Computed values

| Compound | Space group | Case | Method | Remark | Ionization potential [eV] | expt. |
|---|---|---|---|---|---|---|
| SnGeSi | #12 | (100) slab, 12.4 Å film, hydrogen-capped | DFT (PBEsol) | - | 4.27 | - |
| TiSn2S3Se3 | #146 | isolated sheet, 3 layers | HSE06 hybrid DFT | doubtful | 6.60 | - |
| caesium calcium bromide | #194 | (10-10) slab, 20.0 Å film | DFT-LDA | - | 6.34 | - |
| chalcopyrite silver gallium diselenide | - | (110) slab, 8.6 Å film | DFT (PBE) | - | 5.67 | - |
| SrBiO2Br | #63 | (100) slab, 5.9 Å film | DFT (PBE) | - | 6.19 | - |
| BiSbSe2Te | #160 | isolated sheet, 3 layers | PBE+D3(BJ) | - | 5.24 | - |
| titanium orthosilicate | #65 | (010) slab, 15.7 Å film | DFT (PBEsol) | - | 7.55 | - |
| germanium monoselenide | - | isolated sheet | HSEsol | - | 4.59 | - |
| In4Ga2Se5S | - | point defect Ga_In× (site 2 of 4) in a sheet, 36-atom cell | DFT (PBE) | doubtful | 5.95 | - |
| Li4NH | I41/a | (110) surface, 5.1 Å film | RPBE | - | 2.95 | - |
| TiSnS4 | #74 | (110) slab, 7.5 Å film | DFT (PBE) | - | 6.03 | - |
| Al2Si2O7 | - | slab model of the (001) surface, about 9 Å thick (on the ordered crystal's own axes), with Ga for the outermost Al | HSE06 hybrid DFT | - | 7.94 | - |
| Bi2O2S | I4/mmm | (100) surface, 3.8 Å film | DFT (PBEsol) | - | 5.02 | - |
| KScSTe | R3m | (11-20) surface, 6.1 Å film | DFT (PBEsol) | - | 4.31 | - |
| YScN2 | - | slab model of the (100) surface, about 8 Å thick ({110} on the underlying cubic axes) | HSE06 hybrid DFT | - | 3.19 | - |
| WSSe | - | point defect S_W× in a sheet, 36-atom cell | DFT (PBE) | doubtful | 5.06 | - |
| beta-gallium(II) selenide | - | isolated sheet, 1 layer | MS2 | - | 6.07 | GaSe (P-6m2): ionisation energy 5.4 eV (ultraviolet photoemission in ultrahigh vacuum) |
| chalcopyrite-type zinc tin antimonide | - | (110) slab, 8.9 Å film | HSE03 | - | 4.74 | - |
| CdI2-type H2ZnO2 | - | isolated sheet, 2 layers | revPBE+D3(BJ) | - | 3.53 | - |
| HfSnO4 | #65 | (010) slab, 13.8 Å film | DFT (PBE) | - | 7.31 | - |
| cubic aluminium arsenide | - | (110) slab, 6.1 Å film | SCAN | - | 5.59 | AlAs (F-43m): ionisation energy 6 eV |
| CuPt-ordered Ga2PAs | R3m | (11-20) surface, 7.8 Å film | DFT (PBE) | - | 5.16 | - |
| Sc2BiO4Br | #123 | (101) slab, 3.6 Å film | DFT (PBEsol) | - | 5.84 | - |
| SnSi2Ge3 | P3m1 | (11-20) surface, 4.0 Å film, hydrogen-capped | r2SCAN meta-GGA | - | 5.12 | - |